First-principles data

Task: estimate the HSE06 hybrid DFT result for Mg substituting for Zn (next to 3 S and 1 Te) in Zn3S2Te (space group R3m) (1 in 12).
Answer: calculated maximum gap around the Fermi energy 1.414 eV and calculated occupied-unoccupied gap 1.414 eV

Task: estimate the DD-RSH-CAM result for Sn substituting for Pb in Rb2PbO3 (space group Pnma, orthorhombic) (on 1 of 4 sublattice sites).
Answer: calculated maximum gap around the Fermi energy 4.400 eV and calculated occupied-unoccupied gap 4.400 eV

Q: What does HISS give for Nb substituting for Hf in NaBiHf2O6 (space group C2/m, monoclinic) (on 1 of 6 sublattice sites) (remark: doubtful)?
A: The calculated maximum gap around the Fermi energy is 2.761 eV.

Q: What does DSH give for a neutral Cs-on-Tl antisite defect in CsTlBr2 (space group R-3m, rhombohedral) (periodic cell with 28 atoms)?
A: The calculated maximum gap around the Fermi energy is 5.617 eV and the calculated occupied-unoccupied gap is 5.617 eV.

Q: What does AM05 give for S substituting for O (site 1 of 6) in La3LuO6 (space group Pm, monoclinic) (on 1 of 18 sublattice sites)?
A: The calculated maximum gap around the Fermi energy is 3.319 eV and the calculated occupied-unoccupied gap is 3.319 eV.

Q: What does r2SCAN meta-GGA give for RhSbO4 (space group P2_1/c, monoclinic)?
A: The calculated maximum gap around the Fermi energy is 0.895 eV and the calculated occupied-unoccupied gap is 0.895 eV.

Q: What does HISS give for AgAlS2 (space group P3m1)?
A: The calculated maximum gap around the Fermi energy is 3.458 eV and the calculated occupied-unoccupied gap is 3.458 eV.
In experiments on AgAlS2 (chalcopyrite, I-42d), the band gap is 3.13 eV.

Task: estimate the HLE17 result for GaAl2N3 (space group P31m, trigonal).
Answer: calculated maximum gap around the Fermi energy 3.946 eV and calculated occupied-unoccupied gap 3.946 eV
In the lab, GaAl2N3 (alloy, P63mc) shows a band gap of 4.87 eV (film, optical transmittance and reflectance).